ordered Sn₀.₅Si₀.₅O₂ (P2₁/c, No. 14), +2.4% biaxial strain parallel to (001) by DFT-PBEsol -> electron effective mass m* 0.27 m_0
TaMoSn2S8 (Pmm2) by r2SCAN+D3(BJ) -> formation energy -0.56 eV/atom
ordered Hg₀.₂₅Zn₀.₇₅Se₀.₅Te₀.₅ (Pmm2, No. 25) by PBEsol+D3(BJ) -> electron effective mass m* 0.04 m_0
ordered In₀.₅Al₀.₅P₀.₅As₀.₅ (Pm, No. 6), using the InAlPSb cell parameters by DFT (LDA) -> electron effective mass m* 0.04 m_0
wurtzite ZnS by DFT-PBE -> average volume per atom 20.2 Å³/atom; vs experiment: volume 19.81 Å³/atom (diffraction)
Ag₃Cu₄Al₃ (P3m1, No. 156) by LAK (remark: doubtful: it includes the strain energy of another functional's geometry) -> formation energy 0.06 eV/atom
HfTiVN₃ (P3m1, No. 156), -1.6% biaxial strain parallel to (101̄0) by PET-OMat-S (machine-learned potential) -> elastic strain energy 7.437 meV/atom, mean in-plane stress (negative in compression) -7.545 GPa
AuCu3-type ScGa₃, using the ScAl₃ cell parameters by DFT-PBE -> theoretical bandgap 0.00 eV; vs experiment: unstrained ScGa3 (Pm-3m): band gap 0 eV (a metal, no gap)
ordered PdNiGe₀.₅Si₁.₅ (Pm, No. 6), -1.2% biaxial strain parallel to (010) by DFT-PBE -> DOS within ~0.2 eV of E_F 0.270 states/eV per atom, mean in-plane stress (negative in compression) -0.898 GPa
ScBa₂NbO₆ (P4/mmm, No. 123), -0.8% biaxial strain parallel to (001) by DFT (LDA) -> average volume per atom 13.4 Å³/atom
WN (P6₃/mmc, No. 194) by DFT-PBE -> average volume per atom 10.2 Å³/atom; vs experiment: WN (P-6m2): volume 10.23 Å³/atom (diffraction)
Ca₂Mg₄SbBi₃ (P3m1, No. 156) by DFT-r2SCAN -> formation energy -0.75 eV/atom
In₃P₂As (I4̄m2, No. 119) by GFN1-xTB (tight binding) -> softest optical mode frequency at q = 0 (negative if unstable) 36.90 cm^-1
In₆GaPAs₆ (Imm2, No. 44), +3.6% shear, axes [010] and [001] by DFT (LDA) -> elastic strain energy 4.222 meV/atom, shearing stress (τ) 1.426 GPa
Ag3In3BiSb (Pm) by PET-MAD-S 1.6 (machine-learned potential) -> average volume per atom 24.6 Å³/atom
layered perovskite LiLaNb₂O₇ (I4̄m2, No. 119) by DFT-PBEsol -> average volume per atom 13.3 Å³/atom
Y₃Si₂Cl (P3̄m1, No. 164) by DFT-PBE -> DOS within ~0.2 eV of E_F 0.333 states/eV per atom
ordered Sn₀.₅Ge₀.₅Si₂N₄ (Pm, No. 6), +1.2% strain applied along the [100] axis by HSE06@PBE -> theoretical bandgap 4.03 eV
ordered Ge₀.₅Si₀.₅O₂ (Cmmm, No. 65) by DFT (LDA) -> average volume per atom 8.5 Å³/atom
Sr₂NbSnO₆ (P4/mmm, No. 123) by MACE-MPA-0 (machine-learned potential) -> softest optical mode frequency at q = 0 (negative if unstable) -140.6 cm^-1
NaH6TeO6F (R3), -1.6% uniaxial strain along [0001] by HSE06@PBE -> theoretical bandgap 5.50 eV
Ti₃Mo₃C₂N₄ (P3̄m1, No. 164) by DFT-PBEsol -> average volume per atom 9.9 Å³/atom
TiMnO₄ (Cmmm, No. 65) by LAK (remark: doubtful: it includes the strain energy of another functional's geometry) -> formation energy -2.75 eV/atom
SrHfMoO₆ (F4̄3m, No. 216) by DFT-PBE -> theoretical bandgap 1.38 eV
cubic BaTiO3 (Pm-3m), +2% biaxial strain in the (001) plane, other dimensions held by rigid-ion Morse (force field) (remark: without LO-TO splitting) -> maximum zone-center phonon frequency (no LO-TO splitting) 617 cm^-1; vs experiment: unstrained BaTiO3 (P4mm): highest zone-centre phonon 515 cm⁻¹ (single crystal, Raman)
GeSi3O8 (Pmmm) by HSE06@PBE -> theoretical bandgap 5.98 eV
ordered Ge₀.₆₂₅Si₀.₃₇₅ (Cm, No. 8), -4.5% biaxial strain parallel to (001) by DFT-PBE -> theoretical bandgap 0.00 eV
CoNi₃Si₈ (Pmmm, No. 47) by PET-OMat-S (machine-learned potential) -> average volume per atom 13.1 Å³/atom
Au₂AsCl (R3m, No. 160) by PBEsol+D4 -> theoretical bandgap 0.00 eV
InGaY2N4 (P-42m) by DFT-PBE -> harmonic mean of the directional hole effective masses 1.779 m_0, VRH shear modulus G 36.22 GPa, modulus of elasticity (Hill average) 98.67 GPa, elastic modulus C11 151.3 GPa, elastic modulus C12 107.2 GPa
Cd₃Zn₃SSe₅ (P3m1, No. 156) by optB88-vdW -> electron effective mass m* 0.07 m_0
Zr₃O (R32, No. 155) by vdW-DF-cx -> DOS within ~0.4 eV of E_F 0.617 states/eV per atom